At the rVV10 level, SnGeIn2S5 (R3m) shows a V/N of 24 Å³/atom.
At the DD-r2SCANH level, Rb2HfF6 (Fm-3m) shows a theoretical bandgap energy of 13.0 eV.
At the r2SCAN level, Ba2O8I3Br (C2) (remark: doubtful: the cell and its end members may not have kept one structure) shows an alloy formation enthalpy from the Ccce parent compounds BaO4Br2 and BaO4I2 of 0.629 meV/atom.
According to HSE06, Sn2SiC (P3m1) (-1% uniaxial strain along [0001]) has a lowest zone-center optical phonon frequency (negative if imaginary) of 57.56 cm⁻¹.
According to PBEsol, InGa2AlAs4 (C2/m) has a V/N of 20 Å³/atom.
At the HSE06 level, SbAlF6 (R-3) shows a theoretical bandgap energy of 6.0 eV.
According to PBEsol, MgRu2Ge2 (I4/mmm) (remark: without LO-TO splitting) has an ω_max(Γ) of 293 cm⁻¹.
According to PET-MAD-S 1.6 (machine-learned potential), ZrSnGe2O8 (Imm2) (remark: without LO-TO splitting) has an ω_max(Γ) of 836 cm⁻¹.
According to LDA, beta-Cu2HgI4 (-1.5% uniaxial strain along [001]) has a lowest zone-center optical phonon frequency (negative if imaginary) of 41.01 cm⁻¹.
At the r2SCAN level, Y3CuGa2Al3 (P-62m) shows a heat of formation of -0.7 eV per atom.
According to LDA, CuZn5 (R32) has an electronic density of states near the Fermi level (within about 0.2 eV) of 0.166 states/eV per atom.
According to PBEsol, BiAlO3 (P4mm) (at 20 GPa) has a V/N of 10 Å³/atom.
At the PET-OMAD-S (machine-learned potential) level, Ba3AlO (Pm-3m) shows a lowest zone-center optical phonon frequency (negative if imaginary) of 26.66 cm⁻¹.
Experiment gives ZnGeAs2 (I-42d) at ambient pressure a volume of 22.40 Å³/atom (diffraction). According to PBEsol, chalcopyrite ZnGeAs2 (I-42d) (at 2 GPa) has a V/N of 22 Å³/atom.
At the HISS level, NbW2Mo9 (Immm) (+0.75% biaxial strain in the (010) plane) shows an electronic density of states near the Fermi level (within about 0.4 eV) of 0.389 states/eV per atom, a strain-induced change in total energy of 2.593 meV/atom and a mean in-plane normal stress in the tension-positive convention of 3.656 GPa.
According to r2SCAN+rVV10, Sn3TeSe8 (R-3m) has an electronic density of states near the Fermi level (within about 0.4 eV) of 0.120 states/eV per atom.